DFT results

formula & space group & case & functional & remark & result & expt. \\
\hline
TlF3 & R-3c, rhombohedral & - & DFT (r2SCAN) & - & mean atomic volume 15.7 Å3/atom & TlF3 (Pnma): volume 12.40 Å³/atom (diffraction) \\
BaRh2Sb2 & I4/mmm, tetragonal & - & r2SCAN+rVV10 & - & net magnetic moment μ 0.00 μB/atom & - \\
LaNi2P2 & I4/mmm & - & DFT (PBEsol) & - & mean linear thermal expansion coefficient at 300 K (full QHA, PBEsol) 17.3 ×10⁻⁶ K⁻¹; PBEsol percentage of the other modes' thermal expansion cancelled at 300 K by phonons that stiffen on expansion 0.0 %; B(0 K)·[α_V(300 K)/3]² calculated with PBEsol 28.4 J/(m³ K²) & - \\
Ba5Sb2Te5F6 & Pm, monoclinic & - & rev-vdW-DF2 & - & net magnetic moment μ 0.00 μB/atom & - \\
CuSe & P-6m2, hexagonal & - & r2SCAN+rVV10, from the optical spectrum & - & intraband plasma frequency 3.34 eV & - \\
CuS & Amm2 & - & DFT (PBEsol) & - & density 4.89 g/cc; D(E_F) 0.28 per eV per atom & CuS (hexagonal, P63/mmc): density 4.6 g/cm³ (298 K) \\
ScRhP & P-62m, hexagonal & - & DFT (r2SCAN) & - & density 6.57 g/cc; E_compound − E_competing phases 8 meV atom⁻¹; cohesive energy 5.67 eV atom⁻¹; D(E_F) 0.64 per eV per atom & - \\
Na2LiSbSe3 & P213, cubic & - & DFT (r2SCAN) & - & ΔE_f -0.98 eV atom⁻¹ & - \\
RuTeSe & P213 & - & DFT (r2SCAN) & - & ΔE_f -0.45 eV atom⁻¹ & - \\
NdRe6Si2 & I4/mmm & - & PBEsol, quasi-harmonic to first order & - & mean linear thermal expansivity at 300 K calculated with the PBEsol functional 5.0 ×10⁻⁶ K⁻¹; average α_L (PBEsol, 300–1000 K) 5.3 ×10⁻⁶ K⁻¹; mode-averaged Grüneisen parameter at 300 K calculated with the PBEsol functional 1.43 & - \\
LiMgPdZn & F-43m & - & DFT (r2SCAN) & - & r2SCAN square-wire resistivity ρ (w = 8 nm, T = 300 K) 18.2 micro-ohm cm & - \\
AgGaSiSe4 & I-4, tetragonal & - & at 0 K, r2SCAN & - & maximum clamped Pockels coefficient r^S 5.17 pm/V; largest product of refractive index cubed and clamped Pockels coefficient 86.6 pm/V; maximum clamped electro-optic figure of merit n³r/ε (ε along the field) 9.38 pm/V & - \\
Pd3Zn4 & Immm, orthorhombic & - & r2SCAN+rVV10 & - & net magnetic moment μ 0.00 μB/atom & - \\
SrBeF4 & P21/c, monoclinic & - & DFT (r2SCAN) & - & calculated smallest valence-to-conduction band separation at the same k-point 8.62 eV & - \\
LiBi2SbO6 & R3 & - & DFT (PBEsol) & without LO-TO splitting & maximum zone-center phonon frequency (no LO-TO splitting) 629 cm-1 & - \\
CaGa2As2 & P63/mmc, hexagonal & - & hybrid DFT (HSE06) & - & calculated band gap 0.50 eV & - \\
Ge3AsTe2 & R-3m, rhombohedral & - & r2SCAN+rVV10 & - & net magnetic moment μ 0.00 μB/atom & - \\
Zr5ZnSn3 & P63/mcm & - & DFT (r2SCAN) & - & ΔE_f -0.64 eV atom⁻¹ & - \\
Ni2CuBe & Fm-3m, cubic & - & DFT (r2SCAN) & - & calculated band gap 0.00 eV & - \\
B3AsSe6 & P31m & - & DFT (r2SCAN) & - & net magnetic moment μ 0.00 μB/atom & - \\
CsTaTeO6 & P312, trigonal & - & DFT (r2SCAN) & - & mean atomic volume 18.3 Å3/atom & - \\
BaZnInPb2 & I4mm & - & DFT (r2SCAN) & - & phonon contribution to the resistivity at T = 300 K along the best-conducting axis 11.58 micro-ohm cm & - \\
CsAsSe2 & C2/m, monoclinic & - & the learned potential PET-MAD, at its own relaxed structure and not DFT's & - & V_0 (MLIP-relaxed structure) 43.04 Å3/atom; MLIP formation energy (MLIP-relaxed structures) -0.690 eV atom⁻¹; energy relative to competing phases from a machine-learning potential at its own optimized geometries 71 meV atom⁻¹ & CsAsSe2 (Pbca): volume 34.04 Å³/atom (diffraction) \\
orthorhombic PbBr2 & - & - & hybrid DFT (HSE06) & - & calculated band gap 4.05 eV & band gap 4.23 eV (from exciton spectrum) \\
NaPdTl2 & P4/mmm, tetragonal & - & DFT (r2SCAN) & - & D(E_F) 0.351 per eV per atom & - \\
CsTlF3 & Fm-3m & - & r2SCAN+rVV10 & - & ΔE_f -2.48 eV atom⁻¹ & - \\
KLiSe & P4/nmm, tetragonal & - & r2SCAN+rVV10 & - & mean atomic volume 23.9 Å3/atom & volume 24.62 Å³/atom (diffraction) \\
Cs2SiB4O9 & C2 & - & DFT (r2SCAN) & - & ΔE_f -2.67 eV atom⁻¹ & - \\
LiAgIn2 & Fm-3m, cubic & - & DFT (r2SCAN) & - & density 7.24 g/cc; E_compound − E_competing phases 40 meV atom⁻¹; cohesive energy 2.50 eV atom⁻¹; D(E_F) 0.28 per eV per atom & - \\
NaAcS2 & R-3m, rhombohedral & spin polarization neglected & DFT (r2SCAN) & - & ΔE_f -2.08 eV atom⁻¹ & - \\
Hg3GaOF7 & P3m1 & - & GW (G0W0@r2SCAN) & - & calculated band gap 3.65 eV & - \\
CsGaO2 & P-62c, hexagonal & - & DFT (r2SCAN) & - & net magnetic moment μ 0.00 μB/atom & - \\